Computed values

HSE03 predicts that the H_i^0 defect in GeCr2VSe6 (R3, #146) (40-site supercell) (remark: doubtful: the result may have an error that comes from the set-up or the analysis) has a highest spin magnetic moment among all atomic sites of 3.130 Bohr magnetons.

r2SCAN0 predicts that CuBa2F6 (Cmce, #64) has a highest spin magnetic moment among all atomic sites of 0.836 Bohr magnetons.

r²SCAN predicts that the (0 1 0) face of Pb2RuKO6 (P21/c, #14) (6.3 Å thick film) has a highest spin magnetic moment among all atomic sites of 0.668 Bohr magnetons.

GGA-PBEsol gives a (11-20) slab of CrMgRbBr6 (~10 Å thick) a highest spin magnetic moment among all atomic sites of 2.860 Bohr magnetons.

mBEEF gives MnBa2S3 (Pnma, #62) (remark: not the ground state) a highest spin magnetic moment among all atomic sites of 4.377 Bohr magnetons. In the lab, it shows an ordered moment of 3.38 μB (orthorhombic Pnma, single crystal, for Mn, 4 K, single-crystal neutron diffraction).

r²SCAN predicts that ReCoSr2O6 (P21/c, #14) (remark: not the ground state) has a highest spin magnetic moment among all atomic sites of 2.570 Bohr magnetons.

AK13 predicts that F substituting for O (site 1 of 4) in K2PbO2 (P-1) (1 in 16) (remark: doubtful: the result may have an error that comes from the set-up or the analysis) has a highest spin magnetic moment among all atomic sites of 0.254 Bohr magnetons.

HSE predicts that Ta2FeInO8 (Cm, #8) has a highest spin magnetic moment among all atomic sites of 4.245 Bohr magnetons and a median energy of optical transitions of 9.500 eV.

SCAN+rVV10 predicts that CrRbSe2 (R3m, #160) has a highest spin magnetic moment among all atomic sites of 3.137 Bohr magnetons.

GGA-PBEsol predicts that CaFeTaO5 (C2/c) has a highest spin magnetic moment among all atomic sites of 3.804 Bohr magnetons and a median energy of optical transitions of 5.441 eV.

GGA-PBEsol predicts that Li substituting for Mg in MgCeNi4 (F-43m) (1 in 8) has a highest spin magnetic moment among all atomic sites of 0.053 Bohr magnetons.

r²SCAN gives the (1 0 0) face of MnCu2SiS4 (I-42m, #121) (10.6 Å thick film) a highest spin magnetic moment among all atomic sites of 4.246 Bohr magnetons.

GGA-PBEsol gives CsCeS2 (R-3m) a highest spin magnetic moment among all atomic sites of 0.902 Bohr magnetons.

GGA-PBEsol predicts that Ce2PtRh5B2 (I4/mmm) has a highest spin magnetic moment among all atomic sites of 0.464 Bohr magnetons, an alloy formation enthalpy from the Pm-3m parent compounds CeRh3B and CePt3B of -4.509 meV atom⁻¹ and a spin polarization P close to the Fermi level of 37.05 %.

r²SCAN predicts that CrLaF6 (Fm-3m, #225) has a highest spin magnetic moment among all atomic sites of 2.548 Bohr magnetons.

PBEsol+U predicts that johannsenite (MnCaSi2O6) (remark: not the ground state) has a highest spin magnetic moment among all atomic sites of 4.652 Bohr magnetons.

r²SCAN gives Nb4VO12 (P1, #1) a highest spin magnetic moment among all atomic sites of 0.798 Bohr magnetons.

r2SCAN+rVV10 predicts that NaMnGe2O6 (C2/c) has a highest spin magnetic moment among all atomic sites of 3.444 Bohr magnetons. Experimentally, it has an ordered moment of 1.92 μB (for Mn, 3 K, neutron powder diffraction).

HSE predicts that the (001) surface of FrVTe2 (C2/c) (11.3 Å film) has a highest spin magnetic moment among all atomic sites of 2.263 Bohr magnetons.

r²SCAN gives the Lu_Ba defect in RuLaBa2O6 (P-1, #2) (sublattice concentration 1/6) (remark: not the ground state; doubtful: differences from other cells or methods may come from unequal k-meshes, smearings or other settings) a highest spin magnetic moment among all atomic sites of 1.655 Bohr magnetons.

MGGAC predicts that the Cr_Ti defect in LiNbO3-type TiMgO3 (sublattice concentration 1/8) (remark: doubtful: differences from other cells or methods may come from unequal k-meshes, smearings or other settings) has a highest spin magnetic moment among all atomic sites of 1.952 Bohr magnetons.

r²SCAN gives a (0001) slab of Co2Se3 (around 10 angstroms thick, outermost cobalt swapped out for manganese) (remark: doubtful: a label or description may not fit the structure that was computed) a highest spin magnetic moment among all atomic sites of 3.296 Bohr magnetons.

r2SCAN+rVV10 gives the (1 1 0) face of FeRbCs2F6 (Fm-3m, #225) (6.5 Å thick film) a highest spin magnetic moment among all atomic sites of 4.125 Bohr magnetons.

HSE predicts that the (0 0 1) face of CeSF (P4/nmm, #129) (13.8 Å thick film) (remark: doubtful: the cells may be in different spin or electronic states, so their differences needn't come from the stated change) has a highest spin magnetic moment among all atomic sites of 0.958 Bohr magnetons.